## Na2FeBr4 in No. 65
SevenNet-0 (machine-learned potential) results
formation energy from the elements: -1.2 eV/atom

## BiNbO4 in No. 36
r²SCAN+D3(BJ) results
computed minimum direct band gap: 3.149 eV
measured: BiNbO4 (P-1): optical gap 3.36 eV (at an unstated temperature, by diffuse reflectance, on a polycrystal)

## SnPb3S3Se in Pmmm
WC results
volume: 26 Å³/atom

## Ca2HgO3 in R-3m
r²SCAN results
hole effective mass (harmonic mean over directions): 1.144 m0